First-principles data

alpha-magnesium hydride, -1% uniaxial strain parallel to [110] | PBEsol on HSE06 bands with spin–orbit coupling | one-third of the trace of the electron mobility tensor at 300 K 296.8 cm2/V·s | electron mobility along the stress direction at 300 K 213.6 cm2/V·s | μ_n (⊥ stress, avg., 300 K) 338.4 cm2/V·s
GaP (gallium phosphide), biaxial ε_∥ = +0.75%, (001) plane | PBEsol on HSE06 bands with spin–orbit coupling | one-third of the trace of the electron mobility tensor at 300 K 436.2 cm2/V·s | mean μ_e in the strained plane at 300 K 586.1 cm2/V·s | out-of-plane electron mobility at 300 K under in-plane strain 136.6 cm2/V·s | μ_h (300 K, directional average) 323.8 cm2/V·s | 300 K average hole mobility in the plane of the applied strain 298.8 cm2/V·s | μ_p normal to the strained plane at 300 K 373.9 cm2/V·s; vs expt.: unstrained GaP (F-43m): hole mobility = 150 cm²/(V s) (300 K, handbook's upper value for pure samples); unstrained GaP (zincblende, F-43m): electron mobility = 160 cm²/(V s) (300 K, drift mobility)